Cu2BiLaO2S2 (P4mm) by GW (G0W0 from r2SCAN) => theoretical min. direct gap 1.43 eV, theoretical fundamental gap including spin–orbit effects 1.19 eV, theoretical E_g^dir (with SOC) 1.21 eV
Pd4TiZr2Sb4 (I-42m) by GW (G0W0 from r2SCAN) => theoretical min. direct gap 1.00 eV, theoretical fundamental gap including spin–orbit effects 0.72 eV, theoretical E_g^dir (with SOC) 0.96 eV
wurtz-stannite HgCu2SiS4 by GW (G0W0 from r2SCAN) => theoretical min. direct gap 1.57 eV, theoretical fundamental gap including spin–orbit effects 1.57 eV, theoretical E_g^dir (with SOC) 1.57 eV
pyrite iron disulphide, r2SCAN-optimized structure by G0W0 from r2SCAN => theoretical min. direct gap 1.06 eV
NiHg2Tl2Cl8 (C2/m) by HSE => theoretical min. direct gap 3.38 eV, theoretical fundamental gap including spin–orbit effects 3.35 eV
Ga3CuK2Se6 (C2/c), based on the r²SCAN-rVV10 crystal structure by G0W0 from HSE06 => theoretical min. direct gap 3.07 eV
YbCs2Cl4 (I4/mmm) by GW (G0W0 from r2SCAN) => theoretical min. direct gap 2.81 eV, theoretical fundamental gap including spin–orbit effects 2.29 eV, theoretical E_g^dir (with SOC) 2.29 eV
K2CeP2O8 (I41/amd), r2SCAN-optimized structure by G0W0 from r2SCAN, plus r2SCAN's shift by spin-orbit coupling => theoretical min. direct gap 3.61 eV [measured: K2CeP2O8 (P21/c): band gap = 2.46 eV (optical absorption)]